Simulation summary

| formula | space group | system | theory | remark | result | measured |
|---|---|---|---|---|---|---|
| BaGa2LaPd2(11-20) surface | P-3m1 | t_film = 4.5 Å | GGA-PBEsol | - | avg. NN distance r_NN 2.719 Å; film thickness measured between the outermost atomic centers 3.144 Å; separation of the closest pair of atoms 2.547 Å | - |
| MgHfAl2 | P4/mmm | - | HSE03 | - | D(E) averaged from about 0.4 eV below to about 0.4 eV above E_F 0.290 states/eV per atom | - |
| BiK3Nb2O9 | P-3m1 | - | DD-r2SCANH | - | calculated width of the largest electronic gap close to E_F 2.933 eV; calculated E_LUMO − E_HOMO 2.933 eV | - |
| Hf2SeTe5Zr | P3m1 | Bi at the Hf position (next to 6 Te), 1 out of 8 | HSE06+D3(BJ) | - | D(E) averaged from about 0.4 eV below to about 0.4 eV above E_F 0.174 states/eV per atom | - |
| ferroelectric LiO3Ta | - | - | LDA | - | V/N 10.2 Å^3/atom | volume = 10.56 Å³/atom (diffraction) |
| S3Sr | Aea2 | - | optB88-vdW | - | calculated band gap E_g 1.08 eV | - |
| Al3Np | Pm-3m | Nb at the Np position, 1 out of 8 | GGA-PBEsol | not the ground state | D(E) averaged from about 0.4 eV below to about 0.4 eV above E_F 1.437 states/eV per atom; near-E_F spin polarization 65.27 %; M_tot per cell 27.48 Bohr magnetons; largest local magnetic moment (spin contribution) 3.373 Bohr magnetons | - |
| BaMgBiF | P4/nmm | (100) surface, 9.3 Å film | r²SCAN | - | surface energy σ 0.62 J/m² | - |
| AgFeI4 | I-4 | - | GGA-PBEsol | not the ground state | Hill shear modulus 4.86 GPa; aggregate Young's modulus Y (VRH) 12.27 GPa; elastic stiffness c11 13.24 GPa; elastic stiffness c12 4.05 GPa; elastic stiffness c13 7.30 GPa | - |
| AlBi4H4In3Rb4 | P3m1 | - | PBEsol+D3(BJ) | doubtful: it includes the strain energy of another functional's geometry | heat of formation -0.27 eV/atom | - |
| O2Zr(010) surface | C2/m | t_film = 7.4 Å | HSE | - | calculated band gap E_g 5.12 eV | O2Zr (phase not stated): band gap = 5.8 eV (gate oxide) |
| IrSe4Sn | C2/m | 2D slab, 2L | r2SCAN+D3(BJ)-ATM | - | D(E) averaged from about 0.2 eV below to about 0.2 eV above E_F 0.619 states/eV per atom | - |
| GeS4Se4Sn3 | Pm | - | rVV10 | doubtful: the gap is so narrow that the bands may be inverted | harmonic mean of the directional hole effective masses 0.694 m_0 | - |
| La2Y4Sn3O2 | I4/mmm | (101) surface, 4.6 Å film | vdW-DF2 | doubtful: it includes the strain energy of another functional's geometry | surface energy σ 0.90 J/m² | - |
| As2In7P4Sb | Cm | - | WC | - | calculated E_LUMO − E_HOMO 0.000 eV | - |
| CoMnRuSi(110) surface | F-43m | t_film = 4.0 Å | GGA-PBEsol | - | magnetic moment 0.98 Bohr magnetons per atom | - |